{"compound": "CSi2O6", "space_group": "No. 5", "method": "r2SCAN meta-GGA", "average volume per atom [Å^3/atom]": 10.3}
{"compound": "cadmium chromium oxide (CdCrO4)", "space_group": "No. 141", "observed": "CdCrO4 (Cmcm): volume 14.29 Å³/atom (diffraction)", "method": "RPBE", "average volume per atom [Å^3/atom]": 14.2}
{"compound": "hafnium vanadium oxide (HfVO4)", "space_group": "No. 31", "method": "DFT-LDA", "remark": "doubtful", "average volume per atom [Å^3/atom]": 11.9}
{"compound": "In5GaN5Sb", "space_group": "P3m1", "method": "r2SCAN meta-GGA", "average volume per atom [Å^3/atom]": 17.6}
{"compound": "Mn2GaAl2Ge", "space_group": "P4mm", "system": "+0.8% biaxial strain in the (001) plane", "method": "MACE-MPA-0 (machine-learned potential)", "average volume per atom [Å^3/atom]": 15.1}
{"compound": "PbSi3Ge4", "space_group": "No. 156", "method": "GFN1-xTB (tight binding)", "average volume per atom [Å^3/atom]": 25.5}
{"compound": "tantalum vanadium oxide (TaVO5)", "space_group": "No. 31", "observed": "TaVO5 (Pnma): volume 16.19 Å³/atom (diffraction)", "method": "WC", "average volume per atom [Å^3/atom]": 12.9}
{"compound": "hcp Ta", "space_group": "P63/mmc", "observed": "Ta (P-421m): volume 18.34 Å³/atom (diffraction)", "method": "spline MEAM (force field)", "average volume per atom [Å^3/atom]": 19.4}
{"compound": "Ti-W compound TiW6", "space_group": "No. 69", "system": "-1.2% biaxial strain in the (001) plane", "method": "PET-OMAD-S (machine-learned potential)", "average volume per atom [Å^3/atom]": 15.5}
{"compound": "lead titanium antimonide (PbTiSb2)", "space_group": "No. 160", "system": "-2.4% uniaxial strain along [0001]", "method": "GGA-PBE", "average volume per atom [Å^3/atom]": 36.4}
{"compound": "B2 FeSi", "method": "PET-OMat-S (machine-learned potential)", "average volume per atom [Å^3/atom]": 10.5}
{"compound": "SnGeSi", "space_group": "No. 25", "system": "-1.5% uniaxial strain along [001]", "method": "PET-OMAD-S (machine-learned potential)", "average volume per atom [Å^3/atom]": 25.2}
{"compound": "tantalum vanadium oxide (TaVO4)", "space_group": "No. 65", "method": "GGA-PBEsol", "remark": "not the ground state", "average volume per atom [Å^3/atom]": 10.8}
{"compound": "24R-SiC", "system": "-0.75% biaxial strain in the (0001) plane", "observed": "unstrained SiC (24-layer polytype, R3m): volume 10.37 Å³/atom (diffraction)", "method": "Tersoff (force field)", "average volume per atom [Å^3/atom]": 9.9}
{"compound": "molybdenum tungsten sulfide (MoWS4)", "space_group": "No. 187", "method": "DFT-LDA", "average volume per atom [Å^3/atom]": 17.0}
{"compound": "Ag-Cu-Sn compound AgCuSn2", "space_group": "No. 58", "method": "GGA-PBE", "average volume per atom [Å^3/atom]": 21.5}
{"compound": "GeSiO4", "space_group": "No. 82", "system": "+0.75% biaxial strain in the (001) plane", "method": "DFT-LDA", "average volume per atom [Å^3/atom]": 15.0}
{"compound": "Ge5S2Se3", "space_group": "No. 12", "method": "r2SCAN meta-GGA", "average volume per atom [Å^3/atom]": 21.1}
{"compound": "InGa2AlO6", "space_group": "Cm", "method": "SevenNet-l3i5 (machine-learned potential)", "average volume per atom [Å^3/atom]": 11.5}
{"compound": "Al2AsSb", "space_group": "No. 160", "system": "-4.5% uniaxial strain along [0001]", "method": "GGA-PBEsol", "average volume per atom [Å^3/atom]": 25.4}
{"compound": "Co-Pd-Pt-Cu compound Co2PdPtCu4", "space_group": "No. 99", "method": "EAM (force field)", "average volume per atom [Å^3/atom]": 12.4}
{"compound": "HfZrN2", "space_group": "P-6m2", "method": "vdW-DF-C09", "average volume per atom [Å^3/atom]": 11.7}
{"compound": "Pd2Au3Cu2Si3", "space_group": "P2/m", "system": "+0.8% uniaxial strain along [010]", "method": "MACE-MPA-0 (machine-learned potential)", "average volume per atom [Å^3/atom]": 15.8}
{"compound": "barium strontium titanium oxide (BaSr2Ti3O9)", "space_group": "No. 65", "method": "GGA-PBE", "average volume per atom [Å^3/atom]": 12.6}
{"compound": "V-Ru compound V3Ru", "space_group": "No. 225", "method": "GGA-PBEsol", "average volume per atom [Å^3/atom]": 12.9}
{"compound": "Pr2CuO4", "space_group": "I4/mmm", "observed": "volume 13.69 Å³/atom (diffraction)", "method": "GGA-PBEsol", "average volume per atom [Å^3/atom]": 12.8}
{"compound": "copper indium aluminum oxide (CuIn2Al3O8)", "space_group": "No. 8", "system": "-0.8% biaxial strain in the (001) plane", "method": "GGA-PBE", "average volume per atom [Å^3/atom]": 11.3}
{"compound": "zirconium tin nitride (Zr3Sn3N8)", "space_group": "No. 146", "method": "PET-OMAD-S (machine-learned potential)", "average volume per atom [Å^3/atom]": 15.3}
{"compound": "Sn5SSe4", "space_group": "R-3m", "method": "GGA-PBEsol", "average volume per atom [Å^3/atom]": 25.8}
{"compound": "Ru9Rh", "space_group": "P-6m2", "system": "-2.4% biaxial strain in the (0001) plane", "method": "PET-OMat-S (machine-learned potential)", "average volume per atom [Å^3/atom]": 13.3}
{"compound": "terbium bismuth oxide (Tb2BiO2)", "space_group": "No. 139", "system": "-1.5% biaxial strain in the (100) plane", "method": "GGA-PBE", "average volume per atom [Å^3/atom]": 20.6}
{"compound": "zincblende GeC", "space_group": "No. 216", "system": "+3.6% uniaxial strain along [111]", "method": "GFN1-xTB (tight binding)", "average volume per atom [Å^3/atom]": 12.7}